Al<sub>3</sub>Ga<sub>2</sub>N<sub>5</sub> (space group C2/m) by evGW0@r2SCAN -> calculated band gap 4.25 eV [experimental value: Al0.6Ga0.4N (alloy, wurtzite, P63mc): band gap 4.72 eV (film, 295 K, optical transmission)]
AgAl<sub>4</sub>Ni<sub>2</sub> (space group R-3m) by DFT-HSE06 -> calculated band gap 0.00 eV
Cu3Sb4 (space group C2/m), at 7.5 GPa by DFT (LDA) -> calculated band gap 0.00 eV
Au<sub>4</sub>Sn (space group I4/m) by HISS+SOC -> calculated band gap 0.00 eV
CsF<sub>6</sub>LiZr (space group P312), (0001) plane strained biaxially by +3%, remaining dimensions unchanged by DFT-HSE06 -> calculated band gap 9.08 eV
BaCa3Sn2Sb4 (space group C2), at 1 GPa by DFT-HSE06 -> calculated band gap 0.00 eV
INiO<sub>6</sub>Rb (space group P312), in the unit cell of KNiO<sub>6</sub>I by TASK -> calculated band gap 1.68 eV
D1a MoNi<sub>4</sub>, ε = +1.5% along [110], all other strain components zero by SCAN+rVV10 -> calculated band gap 0.00 eV [experimental value: unstrained MoNi4 (I4/m): band gap 0 eV (metallic, no gap)]
davemaoite (monocalcium silicate) (space group Pm-3m), -2.25% biaxial strain parallel to (001) by r2SCANh -> calculated band gap 6.16 eV
MnNi<sub>4</sub>Pt<sub>3</sub> (space group P4/mmm), +0.5% biaxial strain parallel to (001) by PBEsol+DMFT (remark: not the ground state) -> calculated band gap 0.00 eV
B<sub>4</sub>CCl<sub>6</sub>O (space group R3m) by HSE06+D3 -> calculated band gap 5.41 eV
AuCuSn (space group I4/mmm), (001) plane strained biaxially by +3%, remaining dimensions unchanged by DFT-r2SCAN -> calculated band gap 0.00 eV
GaO<sub>8</sub>Pb<sub>4</sub>V (space group Cmmm), pressure: 2 GPa by DFT-HSE06 -> calculated band gap 1.97 eV
CoCr<sub>2</sub>Se<sub>4</sub> (space group C2/m), (001) plane strained biaxially by +3%, remaining dimensions unchanged by DFT (LDA) -> calculated band gap 0.00 eV
H<sub>4</sub>K<sub>2</sub>Ni (space group I4/mmm) by DFT-HSE06 -> calculated band gap 0.00 eV
MoZn (space group I4/mmm), -1% biaxial strain parallel to (100) by r2SCAN+rVV10 -> calculated band gap 0.00 eV